Calculated properties

monoclinic Sr2ThCu2S5 (No. 12) by PBEsol -> calculated minimum vertical band gap 0.942 eV
tetragonal ordered Hg0.5Mg0.5Se0.75Te0.25 (No. 115) by B1WC -> calculated minimum vertical band gap 1.027 eV
monoclinic NaIn2GaBr4 (No. 10), on the lattice of NaIn2GaI4 by HSE06 -> calculated minimum vertical band gap 2.684 eV
tetragonal ordered Cs0.25Rb0.5K0.25H (No. 123), -1.5% biaxial strain in the (001) plane by PBEsol -> calculated minimum vertical band gap 1.949 eV
tetragonal InGa2P2As (No. 119) by DD-RSH-CAM -> calculated minimum vertical band gap 1.515 eV
CuAlTe2 (Pm), at 0.5 GPa by r2SCAN+D3(BJ) -> calculated minimum vertical band gap 1.111 eV; vs observed: CuAlTe2 (I-42d) at ambient pressure: band gap 2.06 eV
4H-ZnS (P63mc) by HSE12 -> calculated minimum vertical band gap 3.820 eV; vs observed: band gap 3.85 eV (4H)
tetragonal ordered MgS0.4Te0.6 (No. 119), +1.8% shear strain between [110] and [001] by HSE12 -> calculated minimum vertical band gap 3.413 eV
hexagonal BiCuO2 (No. 194) by HLE16 -> calculated minimum vertical band gap 2.426 eV
monoclinic ordered In0.25Al0.25Ga0.5Te0.25Se0.75 (No. 8) by LDA -> calculated minimum vertical band gap 0.541 eV
rhombohedral Na3PS3 (No. 160) by evGW0@r2SCAN -> calculated minimum vertical band gap 4.541 eV
rhombohedral RbTlO2 (No. 160), on the lattice of KTlO2 by DD-RSH-CAM -> calculated minimum vertical band gap 3.265 eV
tetragonal CuAl2SbSe2 (No. 119), on the lattice of CuAl2AsSe2 by M05-2X -> calculated minimum vertical band gap 3.684 eV
Rb2SiF2Cl4 (C2/m) by HSE06 -> calculated minimum vertical band gap 5.962 eV
ZnTiO3 (P-1) by HSEsol -> calculated minimum vertical band gap 4.940 eV; vs observed: ZnTiO3 (R-3): band gap 3.06 eV
NaRhSSe (R3m) by r2SCAN -> calculated minimum vertical band gap 1.067 eV
ε-InSe (No. 187), +2.4% biaxial strain in the (0001) plane by HSE06+D3(BJ) -> calculated minimum vertical band gap 0.677 eV; vs observed: unstrained InSe (P-6m2): band gap 1.31 eV (4 K, near-band-edge photoluminescence peak)
Rb2NaZrOF5 (I4mm) by HSE06 -> calculated minimum vertical band gap 6.867 eV
cubic KRbSe (No. 216) by DD-RSH-CAM -> calculated minimum vertical band gap 4.160 eV
cubic K2LiSb (No. 216) by DD-RSH-CAM -> calculated minimum vertical band gap 1.693 eV
CaCu2O4 (Pmna) by PBEsol -> calculated minimum vertical band gap 0.856 eV
trigonal MgBi2O6 (No. 162) by r2SCAN -> calculated minimum vertical band gap 0.779 eV; vs observed: MgBi2O6 (P42/mnm): optical gap 1.8 eV (diffuse reflectance)
trigonal LuHfSbO6 (No. 149) by DD-r2SCANH+SOC -> calculated minimum vertical band gap 6.208 eV
tetragonal ordered Ge0.5Si0.5C (No. 115), at 2 GPa by HSE06 -> calculated minimum vertical band gap 2.664 eV